When Mg2ScCu [I4/mmm, tetragonal] is calculated with BLYP, the density of electronic states g(E) within roughly 0.2 eV on either side of the Fermi level is 0.793 states/eV per atom.

When HfGe [Fm-3m, cubic] is calculated with MS2, the density of electronic states g(E) within roughly 0.2 eV on either side of the Fermi level is 0.268 states/eV per atom and the ⟨v_F⟩ is 4.876 10⁵ m/s.

When TaAl2 [P4/nmm, tetragonal] is calculated with LDA, the density of electronic states g(E) within roughly 0.2 eV on either side of the Fermi level is 0.843 states/eV per atom.

Experimentally, FeP (MnP-type orthorhombic, helimagnetic, Pnma) has an ordered moment of 0.37 μB (for Fe, neutron diffraction). When iron monophosphide [I4_1md, tetragonal] is calculated with HSE06, the density of electronic states g(E) within roughly 0.2 eV on either side of the Fermi level is 0.259 states/eV per atom, the degree of spin polarisation around E_F is -15.04 % and the largest single-site spin moment (m_max) is 1.945 Bohr magnetons.

When Ti3SnH [Pm-3m, cubic] is calculated with HSE06, the density of electronic states g(E) within roughly 0.2 eV on either side of the Fermi level is 0.664 states/eV per atom.

We ran TM on MnAlTe [F-43m, cubic] (on the lattice of MnRhTe) and found that its density of electronic states g(E) within roughly 0.2 eV on either side of the Fermi level is 0.875 states/eV per atom, its ⟨v_F⟩ is 3.838 10⁵ m/s, its degree of spin polarisation around E_F is -46.69 % and its largest single-site spin moment (m_max) is 3.155 Bohr magnetons.

When RuRh3Al4 [P4/mmm, tetragonal] is calculated with PBEsol, the density of electronic states g(E) within roughly 0.2 eV on either side of the Fermi level is 0.217 states/eV per atom, the Hill shear modulus is 120.6 GPa, the isotropic Young's modulus in the Voigt–Reuss–Hill (VRH) scheme is 304.7 GPa, the c11 is 369.1 GPa, the c12 is 137.7 GPa and the c13 is 135.1 GPa.

We ran PBEsol on Cd3S2Se [Immm] (at 1 GPa) and found that its density of electronic states g(E) within roughly 0.2 eV on either side of the Fermi level is 0.171 states/eV per atom.

When CaCrMnP2 [I-4m2] is calculated with r2SCAN+SOC, the density of electronic states g(E) within roughly 0.2 eV on either side of the Fermi level is 0.461 states/eV per atom, the largest single-site spin moment (m_max) is 2.176 Bohr magnetons and the maximum absolute local orbital moment is 0.019 Bohr magnetons.

When ZrSi2 [Cmcm] (+3% uniaxial strain along [100], other dimensions held) is calculated with LAK, the density of electronic states g(E) within roughly 0.2 eV on either side of the Fermi level is 0.258 states/eV per atom.

When Zr4PdHg [P4/mmm, tetragonal] is calculated with r²SCAN, the density of electronic states g(E) within roughly 0.2 eV on either side of the Fermi level is 0.737 states/eV per atom.

When Ge2Si3C3 [P3m1, trigonal] (+4.5% shear strain between [11-20] and [1-100]) is calculated with LDA, the density of electronic states g(E) within roughly 0.2 eV on either side of the Fermi level is 0.247 states/eV per atom, the strain energy per atom is 9.577 meV atom⁻¹ and the stress in shear is 4.981 GPa.

We ran PBEsol on YNi2Zn4 [I4/mmm, tetragonal] and found that its density of electronic states g(E) within roughly 0.2 eV on either side of the Fermi level is 0.490 states/eV per atom, its Hill shear modulus is 55.83 GPa, its isotropic Young's modulus in the Voigt–Reuss–Hill (VRH) scheme is 145.3 GPa, its c11 is 190.7 GPa, its c12 is 118.9 GPa and its c13 is 55.05 GPa.

When TiHf2CN2 [I4mm, tetragonal] is calculated with r²SCAN, the density of electronic states g(E) within roughly 0.2 eV on either side of the Fermi level is 0.313 states/eV per atom, the isotropically averaged Drude plasma energy is 5.923 eV, the Drude plasma frequency for light polarized in the basal plane is 6.434 eV, the Drude plasma energy ħω_p along the c axis is 4.737 eV, the bulk resistivity × MFP, directional mean is 10.09 10⁻¹⁶ Ω m² and the (ρλ)_ab is 8.755 10⁻¹⁶ Ω m².

We ran r²SCAN on Lu3NbN4 [Cmmm] (on the lattice of Sc3NbN4) and found that its density of electronic states g(E) within roughly 0.2 eV on either side of the Fermi level is 0.210 states/eV per atom.

We ran AM05 on VPdS2 [P-6m2] and found that its density of electronic states g(E) within roughly 0.2 eV on either side of the Fermi level is 0.558 states/eV per atom and its ⟨v_F⟩ is 3.090 10⁵ m/s.